DFT results

- HgZnS$_2$ in #156: GGA-PBEsol minimum optical phonon frequency ω$_{min}$ at the Γ point (imaginary modes negative) 21.11 cm-1
- PbGe$_3$ in #156: GGA-PBEsol minimum optical phonon frequency ω$_{min}$ at the Γ point (imaginary modes negative) 25.81 cm-1
- GeSiC$_2$ in #115: LDA minimum optical phonon frequency ω$_{min}$ at the Γ point (imaginary modes negative) 285.9 cm-1
- Sr$_2$TiPbO$_6$ in #123: GGA-PBEsol minimum optical phonon frequency ω$_{min}$ at the Γ point (imaginary modes negative) -267.9 cm-1
- cubic CaTiO$_3$: r²SCAN minimum optical phonon frequency ω$_{min}$ at the Γ point (imaginary modes negative) -129.8 cm-1, average electronic part of the relative permittivity 5.580, directionally averaged long-wavelength refractive index 2.362, optical anisotropy Δn (n$_e$ − n$_o$) 0.000 [expt.: CaTiO3 (Pnma): electronic permittivity 5.7 (single crystal, infrared reflectivity fit); CaTiO3 (perovskite, Pnma): refractive index 2.34 (at 589 nm), size of the birefringence 0.017 (at 589 nm)]
- Ca$_2$ZrPbO$_6$ in #123: MACE-MPA-0 (machine-learned potential) minimum optical phonon frequency ω$_{min}$ at the Γ point (imaginary modes negative) -232.2 cm-1
- NaAg$_4$Bi$_2$ in #166: SevenNet-0 (machine-learned potential) minimum optical phonon frequency ω$_{min}$ at the Γ point (imaginary modes negative) 33.26 cm-1
- YLuTaNbO8 in P2: MACE-MPA-0 (machine-learned potential) minimum optical phonon frequency ω$_{min}$ at the Γ point (imaginary modes negative) 88.78 cm-1
- wurtzite ZnO, +0.8% strain applied along the [1-100] axis: MACE-MPA-0 (machine-learned potential) minimum optical phonon frequency ω$_{min}$ at the Γ point (imaginary modes negative) 92.80 cm-1
- ZrPt$_2$NiSi$_4$ in #6: GGA-PBEsol minimum optical phonon frequency ω$_{min}$ at the Γ point (imaginary modes negative) 56.93 cm-1
- Cd$_3$ZnS$_4$ in #215, biaxially strained by -1% in the (001) plane: PET-OMat-S (machine-learned potential) minimum optical phonon frequency ω$_{min}$ at the Γ point (imaginary modes negative) 55.06 cm-1
- Cd2SeTe in P3m1, -1.5% biaxial strain in the (0001) plane: bond-order (force field) minimum optical phonon frequency ω$_{min}$ at the Γ point (imaginary modes negative) 55.12 cm-1